Formula	Space group	Case	Method	Remark	Result	lab value
In$_3$GaP$_3$Bi	Pmm2, #25	-	DFT (PBEsol)	-	atomic volume 26.5 A^3/atom	-
Co$_6$NbW	P$\bar{6}$m2, #187	-	DFT (PBEsol)	doubtful	E$_f$ -0.19 eV per atom	-
Mn$_2$Sb$_2$Te$_5$	P$\bar{3}$m1, #164	ferromagnetic (10$\bar{1}$1) planes stacked antiferromagnetically	HSEsol	-	magnetic moment 0.00 μB/atom	-
Li5ClBr4	I4/mmm	-	PBEsol+D3	-	computed minimum vertical band gap 5.290 eV	-
HgY$_2$P$_2$Br$_2$	R3m, #160	-	DFT-LDA	-	E$_f$ -1.21 eV per atom	-
WTaN$_2$	Pmm2, #25	(100) in-plane biaxial strain of -1.5%	DFT (PBE)	-	density of states N(E) averaged over approximately E$_F$ ± 0.2 eV 0.398 states/eV per atom; Fermi-surface average of v$_F$ 5.276 10⁵ m/s; energy relative to the unstrained structure 12.04 meV per atom; mean in-plane stress (negative in compression) -11.96 GPa	-
V2HfTa2C5	Immm	-0.8% biaxial strain in the (010) plane	PET-OMat-S (machine-learned potential)	-	atomic volume 10.5 A^3/atom	-
CsO3Cl	R3m	+0.75% biaxial strain in the (11-20) plane	PET-OMat-S (machine-learned potential)	-	atomic volume 21.6 A^3/atom	unstrained CsO3Cl (R3m): volume 19.67 Å³/atom (298 K, diffraction)